We ran r2SCAN on C15 Fe2Zr and found that its atomic volume is 14.9 A^3/atom. In the lab, Fe2Zr (Fd-3m) shows a volume of 14.83 Å³/atom (diffraction). We ran r2SCAN on Ti10ON10 [P4/mmm] and found that its atomic volume is 10.6 A^3/atom. We ran r2SCAN+rVV10 on SnAlNaP2 [R3m, #160] and found that its atomic volume is 23.6 A^3/atom. We ran r2SCAN+rVV10 on GeMoS2Cl4 [P312, #149] and found that its atomic volume is 26.9 A^3/atom. We ran r2SCAN on IrCaGe3 [Pm-3n, #223] and found that its atomic volume is 18.3 A^3/atom. We ran r2SCANh on ZnBeSi2N4 [I-4] and found that its atomic volume is 9.2 A^3/atom. When VTa2Li3O6 [Cmcm, #63] is calculated with r2SCAN, the atomic volume is 9.1 A^3/atom. When IrCo3Si2P2 [P2_1, #4] is calculated with r2SCAN, the atomic volume is 12.1 A^3/atom. We ran r2SCAN on Ti8Cu6LaO24 [Pmmm, #47] and found that its atomic volume is 10.3 A^3/atom. We ran r2SCAN+U on TlFeO3 [Pnma] and found that its atomic volume is 11.4 A^3/atom. Experiment gives it a volume of 11.28 Å³/atom (diffraction). We ran r2SCAN+rVV10 on AuRbCs [R3m, #160] and found that its atomic volume is 60.0 A^3/atom. When Nb4Sr3O12 [Cmmm, #65] is calculated with r2SCAN, the atomic volume is 13.4 A^3/atom. When Ir6Y2B [Fm-3m, #225] is calculated with r2SCAN, the atomic volume is 15.3 A^3/atom. When AcSeF [P4/nmm, #129] is calculated with HSE06, the atomic volume is 22.6 A^3/atom. We ran r2SCAN on RhPt2O6 [P4_2/mnm, #136] and found that its atomic volume is 10.7 A^3/atom. When Sc2CsOTe2 [P4/mmm, #123] is calculated with PBEsol, the atomic volume is 26.6 A^3/atom. When V4O9 [Pbcn] is calculated with r2SCAN+U, the atomic volume is 13.4 A^3/atom. Experimentally, V4O9 (Pnma) has a volume of 11.76 Å³/atom (diffraction). We ran r2SCAN on Li2MgZn4TiS8 [P-4] and found that its atomic volume is 20.4 A^3/atom. We ran r2SCAN on Bi6CdO20P4 [P-1, #2] and found that its atomic volume is 13.5 A^3/atom. When Ag2CuAsO4 [P1] is calculated with r2SCAN+rVV10, the atomic volume is 13.2 A^3/atom. We ran r2SCAN on Hf6Ra2N9 [P-1, #2] and found that its atomic volume is 15.2 A^3/atom. When CaSi2S5 [C2/m, #12] is calculated with r2SCAN, the atomic volume is 27.1 A^3/atom. When Zr2Si2Te4Se3 [P-1] is calculated with r2SCAN+rVV10, the atomic volume is 31.4 A^3/atom. When petedunnite (ZnCaSi2O6) is calculated with r2SCAN, the atomic volume is 11.1 A^3/atom. Measurements on it find a volume of 11.10 Å³/atom (298 K, diffraction).